Simulation summary

Calculations on BaCdCu<sub>2</sub>P<sub>2</sub> (P-3m1) with HSE06 yield a softest optical mode frequency at q = 0 (negative if unstable) of 77.53 cm⁻¹.

With r2SCAN, we obtain for BaCa<sub>2</sub>MgSi<sub>2</sub>O<sub>8</sub> (P-3) a softest optical mode frequency at q = 0 (negative if unstable) of 88.60 cm⁻¹.

With LDA, we obtain for Fe4Ag5 (I4/mmm) a net magnetic moment μ of 1.16 Bohr magnetons per atom.

With HSE06, we obtain for MgCN<sub>2</sub> (P6<sub>3</sub>/mmc) (-1.2% uniaxial strain along [1-100]) a lattice constant a of 3.242 Å, a lattice constant c of 9.419 Å, a crystal density of 2.474 g/cm³, an average nearest-neighbor distance of 1.462 Å, a shortest N–neighbor distance in the first coordination shell of 1.221 Å and a maximum first-shell bond length around nitrogen of 1.221 Å.

Calculations on Ba<sub>5</sub>V<sub>4</sub>O<sub>15</sub> (P-3m1) with PET-MAD-S 1.6+D3(BJ) (machine-learned potential) yield an isotropic shear modulus μ (Hill approximation) of 38.50 GPa, a Young's modulus (Voigt–Reuss–Hill average) of 104.0 GPa, a C<sub>11</sub> of 230.0 GPa, a C<sub>12</sub> of 87.12 GPa, a C<sub>13</sub> of 54.93 GPa and a C<sub>33</sub> of 200.2 GPa.

Calculations on Mg<sub>2</sub>Y<sub>2</sub>LuIn (P-3m1) with r2SCAN yield a lattice constant a of 5.299 Å, a lattice constant c of 6.494 Å, a crystal density of 5.428 g/cm³, an average nearest-neighbor distance of 3.168 Å, a shortest Mg–neighbor distance in the first coordination shell of 3.135 Å and a maximum first-shell bond length around magnesium of 3.789 Å.

With r²SCAN+D3(BJ), we obtain for ordered ZrSSe<sub>0.5</sub>Te<sub>0.5</sub> (P3m1) (+1% biaxial strain in the (0001) plane) a lattice constant a of 3.802 Å, a lattice constant c of 12.33 Å, a crystal density of 4.876 g/cm³, an average nearest-neighbor distance of 2.667 Å, a shortest Zr–neighbor distance in the first coordination shell of 2.593 Å and a maximum first-shell bond length around zirconium of 2.898 Å.

With PBEsol+D3(BJ)+SOC, we obtain for NaHS (R3m) a computed bandgap of 3.03 eV.

With r2SCAN, we obtain for chalcopyrite BeSiAs<sub>2</sub> (I-42d) a softest optical mode frequency at q = 0 (negative if unstable) of 128.8 cm⁻¹, a directionally averaged lattice thermal conductivity κ<sub>L</sub> at 300 K of 121.0 W/mK, a κ<sub>L</sub> perpendicular to c at 300 K of 118.8 W/mK, a κ<sub>ph</sub> ∥ c at 300 K of 125.3 W/mK and a directionally averaged lattice thermal conductivity at 300 K without isotope scattering of 122.2 W/mK.

Calculations on Pt2IrAg (Pmmm) with r2SCAN yield a D(E) averaged from about 0.2 eV below to about 0.2 eV above E<sub>F</sub> of 1.167 states/eV per atom, a mean magnitude of the group velocity on the Fermi surface of 2.841 10⁵ m/s, a direction-averaged ω<sub>p</sub> of 5.360 eV and a direction-averaged ρλ of 7.917 10⁻¹⁶ Ω m².

Calculations on NiAs-type MgSe (-0.75% biaxial strain in the (0001) plane) with r²SCAN+D3(BJ) yield a strain energy of 1.207 meV/atom and a mean in-plane normal stress in the tension-positive convention of -1.267 GPa.

With PBEsol, we obtain for Ag3VSe4 (P-43m) (remark: doubtful) an average high-frequency dielectric constant of 7.112, a directionally averaged lattice thermal conductivity κ<sub>L</sub> at 300 K of 2.054 W/mK, a directionally averaged lattice thermal conductivity at 300 K without isotope scattering of 2.061 W/mK and a direction-averaged n(0) of 2.667.

Calculations on HfAu4Ag (C2/m) with PBEsol yield a lattice constant a of 4.915 Å, a lattice constant b of 8.649 Å, a lattice constant c of 4.955 Å, a crystal density of 16.94 g/cm³ and an average nearest-neighbor distance of 2.844 Å.

With LDA, we obtain for AuSeCl (P-1) an average volume per atom of 24.1 Å³ per atom.

With PBEsol, we obtain for Rb2SrCd2O4 (C2/m) (on the lattice of Rb2BaCd2O4) an ε(0) of 11.6.

With PBEsol, we obtain for ilmenite-type MgGeO3 (R-3) an isotropic shear modulus μ (Hill approximation) of 99.78 GPa, a Young's modulus (Voigt–Reuss–Hill average) of 252.2 GPa, a C<sub>11</sub> of 357.0 GPa, a C<sub>12</sub> of 138.1 GPa, a C<sub>13</sub> of 84.36 GPa and a C<sub>33</sub> of 291.7 GPa.

With r²SCAN+D3(BJ)-ATM, we obtain for AuCaBi (F-43m) an average volume per atom of 27.0 Å³ per atom. In experiments on it, the volume is 26.80 Å³/atom (diffraction).

With PBEsol, we obtain for CaPd<sub>2</sub>Ga<sub>3</sub> (P6/mmm) a C<sub>33</sub> of 219.5 GPa, a C<sub>44</sub> of 47.02 GPa, a direction-averaged ω<sub>p</sub> of 5.780 eV, an ab-plane unscreened plasma frequency of 5.695 eV, an ω<sub>p</sub> ∥ c of 5.947 eV and a direction-averaged ρλ of 10.86 10⁻¹⁶ Ω m².

With PBEsol, we obtain for Li<sub>2</sub>BeGeSe<sub>4</sub> (I-4) an ε(0) of 8.6.

Calculations on In6PAs5 (C222) with PBEsol yield an isotropic shear modulus μ (Hill approximation) of 27.15 GPa, a Young's modulus (Voigt–Reuss–Hill average) of 70.34 GPa, a Poisson's ratio (Voigt–Reuss–Hill average) of 0.295, an empirical Vickers hardness estimate of 4.099 GPa, a polycrystalline longitudinal sound velocity of 4.136 km/s and a transverse elastic wave velocity in the polycrystal of 2.229 km/s.

Calculations on SnSc<sub>4</sub>Se<sub>7</sub> (P-3m1) with rVV10 yield a hole eff. mass (directional harmonic avg.) of 0.687 m_e, an isotropic shear modulus μ (Hill approximation) of 19.41 GPa, a Young's modulus (Voigt–Reuss–Hill average) of 49.74 GPa, a C<sub>11</sub> of 87.52 GPa and a C<sub>12</sub> of 26.96 GPa.

Calculations on Fe<sub>4</sub>Ir (I4/m) with HISS yield a D(E) averaged from about 0.2 eV below to about 0.2 eV above E<sub>F</sub> of 0.299 states/eV per atom, a spin polarisation of the electronic states near the Fermi level of -40.18 % and a maximum site-projected spin moment of 3.200 μB.

Calculations on A15 Ta<sub>3</sub>Au (+1% biaxial strain in the (001) plane, other dimensions held) with PBEsol (remark: without LO-TO splitting) yield a top zone-centre optical mode of 206 cm⁻¹.

With r²SCAN+rVV10, we obtain for CaIrRuGe2 (I-4m2) a D(E) averaged from about 0.2 eV below to about 0.2 eV above E<sub>F</sub> of 0.460 states/eV per atom.